First-principles data

formula & symmetry & case & method & remark & result & experiment \\
\hline
GeSi$_{5}$ & P3m1 & -1.5% biaxial strain in the (0001) plane & PBEsol on HSE06 bands + spin-orbit coupling & - & hole mobility at 300 K (mean over directions) 1705 cm²/(V s); hole mobility at 300 K (in the strained plane, on average) 2281 cm²/(V s); hole mobility at 300 K (normal to the strained plane) 552.9 cm²/(V s) & - \\
PbTe & P6$_{3}$/mmc & - & MACE-MPA-0 (machine-learned potential) & without LO-TO splitting & highest zone-center phonon frequency 100 cm⁻¹ & PbTe (Fm-3m): highest zone-centre phonon = 31.7 cm⁻¹ (a transverse optical mode, at 300 K) \\
NH$_{4}$Br & Imm2 & - & r2SCAN+D3(BJ)-ATM & - & volume 13.0 Å³ per atom & NH4Br (P-43m): volume = 10.67 Å³/atom (diffraction) \\
Ba$_{2}$CdB$_{2}$O$_{6}$ & C2/m & +1% uniaxial strain along [010] & PET-OMat-S (machine-learned potential) & - & volume 14.4 Å³ per atom & - \\
LiLaTe$_{2}$ & R$\bar{3}$m & - & PET-MAD-S 1.6 (machine-learned potential) & - & lowest optical phonon at the zone centre (negative if imaginary) 88.19 cm⁻¹ & - \\
Ni$_{2}$AuIn & P4/mmm & on the lattice of Pd2AuIn & LAK & doubtful & mean Fermi velocity 3.776 10⁵ m/s & - \\
In2Ga2S3Se & R3m & - & r2SCAN0 & - & calculated band gap 2.57 eV & - \\
MgPb₃SSeTe₂ & Pm & - & PBEsol & - & hole mass (harmonic mean over directions) 0.569 m_e & - \\
BaAl2O4 & P6322 & - & HSE06 & - & lowest optical phonon at the zone centre (negative if imaginary) 44.81 cm⁻¹ & - \\
CaO4 & P2/m & - & rVV10 & - & density of states within about 0.2 eV of the Fermi level 0.918 states/eV per atom; shear modulus (Hill average) 22.25 GPa; Young's modulus (Hill average) 58.14 GPa; Poisson's ratio (Hill average) 0.306; longitudinal speed of sound in a polycrystal 5.441 km/s; transverse speed of sound in a polycrystal 2.874 km/s & - \\
CaY$_{2}$Pt$_{3}$ & P4/mmm & on the lattice of CaSc2Pt3 & HSE12s+SOC & - & density of states within about 0.2 eV of the Fermi level 0.386 states/eV per atom & - \\
Al$_{3}$BP$_{3}$As & Pmm2 & - & PBEsol & doubtful & hole mass (harmonic mean over directions) 0.454 m_e & - \\
Ti$_{3}$Al$_{5}$ & Cmmm & - & PBEsol & - & resistivity at 300 K 23.9 μΩ cm & - \\
Ta6W4CuRh & I4/mmm & - & HSE06 & - & calculated band gap 0.00 eV & - \\
BaSrPd2Ga2Sn4 & Amm2 & - & PBEsol & without LO-TO splitting & highest zone-center phonon frequency 211 cm⁻¹ & - \\
Ga$_{3}$P$_{2}$As & P$\bar{4}$m2 & - & PBEsol & - & lowest optical phonon at the zone centre (negative if imaginary) 59.31 cm⁻¹; mean lattice thermal conductivity at 300 K 33.90 W/(m K); lattice thermal conductivity across the c axis at 300 K 37.37 W/(m K); lattice thermal conductivity along the c axis at 300 K 26.95 W/(m K); mean lattice thermal conductivity at 300 K with a single isotope of each element 34.78 W/(m K) & - \\
MoPd$_{3}$ & R$\bar{3}$m & - & RPA@r2SCAN & - & formation energy -0.04 eV per atom & - \\
Zr2ZnN & R-3m & - & PBEsol & without LO-TO splitting & highest zone-center phonon frequency 525 cm⁻¹ & - \\
ScZr$_{2}$MgN & P4/mmm & +2.4% biaxial strain in the (001) plane, other dimensions held & r2SCAN & without LO-TO splitting & highest zone-center phonon frequency 502 cm⁻¹ & - \\
In$_{2}$Se & P$\bar{3}$m1 & -0.5% biaxial strain in the (11-20) plane & TM & - & density of states within about 0.2 eV of the Fermi level 0.327 states/eV per atom; mean Fermi velocity 9.557 10⁵ m/s & - \\
NiIr$_{2}$ & P$\bar{3}$m1 & - & HSE06 & - & volume 13.4 Å³ per atom & - \\
Be$_{2}$Zn$_{2}$SeS$_{3}$ & Cm & - & PBEsol & - & static dielectric constant 8.5 & - \\
LuScB2O6 & R-3 & - & PET-OMAD-S (machine-learned potential) & - & shear modulus (Hill average) 49.93 GPa; Young's modulus (Hill average) 133.1 GPa; highest zone-centre vibration of the computed cell 1199 cm⁻¹; energy of mixing from LuBO3 and ScBO3 in the R-3c structure -2.154 meV/atom; Poisson's ratio (Hill average) 0.333; longitudinal speed of sound in a polycrystal 6.176 km/s & - \\
Cu$_{2}$CdGeSe$_{2}$S$_{2}$ & P1 & - & PBEsol & - & volume 21.0 Å³ per atom & - \\